1. boron nitride (BN) [P-6m2], (0001)-plane biaxial strain: +1%: rev-vdW-DF2 volume per atom 9.0 Å^3/atom; vs lab value: unstrained BN (F-43m): volume = 5.91 Å³/atom (diffraction)
2. MnTe [P63/mmc], +2% biaxial strain in the (0001) plane: AM05 magnetization M 0.00 μB/atom
3. HfTiNb2N4 [P2/m], [001] axis strained by +1%, remaining dimensions unchanged: DFT (PBEsol) DOS near E_F (about ±0.2 eV) 0.396 states/eV per atom, energy relative to the unstrained structure 1.574 meV atom⁻¹, longitudinal stress in uniaxial tension (+) or compression (−) 5.072 GPa
4. RuNi2Cu2 [C2/m], (100)-plane biaxial strain: +3%, cell clamped out of plane: DFT (PBEsol) DOS near E_F (about ±0.2 eV) 1.094 states/eV per atom, spin polarization near E_F -23.16 %, largest on-site spin moment 1.063 Bohr magnetons, average in-plane stress (σ_xx + σ_yy)/2 (tensile > 0) 11.66 GPa
5. rubidium hexafluoroarsenate (RbAsF6) [R-3], constrained to the KAsF6 lattice: DFT (PBE) compression modulus 19 GPa
6. LaGaGe [P-6m2]: WC (remark: doubtful) DOS near E_F (about ±0.2 eV) 0.280 states/eV per atom
7. IrAl5 [R-3c], +1.6% biaxial strain in the (0001) plane: DFT (PBEsol) DOS near E_F (about ±0.4 eV) 0.444 states/eV per atom, energy relative to the unstrained structure 5.262 meV atom⁻¹, average in-plane stress (σ_xx + σ_yy)/2 (tensile > 0) 3.398 GPa
8. AuCd [P-6m2]: DFT (PBE) ρ 13.05 g/cc, average distance from each atom to its closest neighbor 2.928 Å, a-axis lattice constant 3.145 Å, c-axis lattice parameter 4.593 Å, average nearest-neighbor distance at the 12-coordinate Au site 3.037 Å; vs lab value: AuCd (trigonal, P31m): density = 14.02 g/cm³ (298 K, X-ray density, X-ray diffraction)
9. Nb3MoO6 [R3]: DFT-LDA (remark: doubtful: it includes the strain energy of another functional's geometry) formation energy -2.45 eV/atom
10. GeSiO4 [F-43m], on the lattice of HfSiO4: DFT (PBE) (remark: without LO-TO splitting) highest-frequency Γ mode without LO–TO splitting 804 cm⁻¹
11. Al13Os4 [C2/m], +1.2% shear strain between [001] and [010]: DFT (PBEsol) average distance from each atom to its closest neighbor 2.543 Å, min. Al–1NN distance 2.466 Å, longest Al–neighbour distance in the first coordination sphere 3.311 Å
12. In2AlP2Sb [Imm2], (100)-plane biaxial strain: +0.75%: HSE06@PBE calculated smallest direct gap 0.828 eV